First-principles data

Within LDA, Zn3STe2 in P63mc is found to have a formation energy of -0.49 eV/atom. scheelite calcium wolframate ([001], [110] shear strain component = +1.5%) was studied in r²SCAN+SOC, where its computed smallest direct gap equals 4.559 eV. Within HSE06, Ba3OSe2 in P-3m1 is found to have a density of 5.311 g/cm³, a mean distance to the nearest neighbour of 3.081 Å, a lattice constant a of 4.392 Å, a lattice constant c of 10.96 Å and a mean distance from the Se site to its 6 nearest neighbours of 3.239 Å. Within PBEsol, Ga2Al2BSb5 in R3m, no. 160 is found to have a density of states within about 0.2 eV of the Fermi level of 0.035 states/eV per atom, a shear modulus (Hill average) of 32.17 GPa, a Young's modulus (Hill average) of 81.42 GPa, an elastic constant C11 of 101.3 GPa, an elastic constant C12 of 35.83 GPa and an elastic constant C13 of 31.11 GPa. Within PBEsol, SrLaPSe in R3m, no. 160 is found to have an elastic constant C13 of 39.02 GPa, an elastic constant C33 of 89.78 GPa, an elastic constant C44 of 43.55 GPa, a Poisson's ratio (Hill average) of 0.244, a longitudinal speed of sound in a polycrystal of 4.628 km/s and a transverse speed of sound in a polycrystal of 2.693 km/s. Within r²SCAN+D3(BJ), ordered Mg0.5Hg0.5S in R-3m, no. 166 is found to have a volume of 23.6 Å³/atom. BaPdLiGa in R3m, no. 160 was studied in r²SCAN+SOC, where its density of states within about 0.2 eV of the Fermi level equals 0.716 states/eV per atom and its mean Fermi velocity equals 3.564 10⁵ m/s. Within OFR2, AlB2-type manganese diboride is found to have a volume of 7.6 Å³/atom. Experimentally, MnB2 (P6/mmm) has a volume of 7.93 Å³/atom (diffraction). Hf2PtNiGe2 in R3m (on the lattice of Ti2PtNiGe2) was studied in PBEsol, where its computed smallest direct gap equals 1.304 eV. Within LDA, CsRb2TcO4 in I-4 (remark: doubtful: it relaxed to a cell whose proportions differ from the given one's by over 8%) is found to have a hole mass (harmonic mean over directions) of 3.417 m_e. Within PBEsol, ZrVMo in Imma, no. 74 is found to have a phonon-limited resistivity at 300 K of 31.8 μΩ cm. Within HSE06, Ti2TaSi3 in P2/m, no. 10 is found to have a computed band gap of 0.00 eV.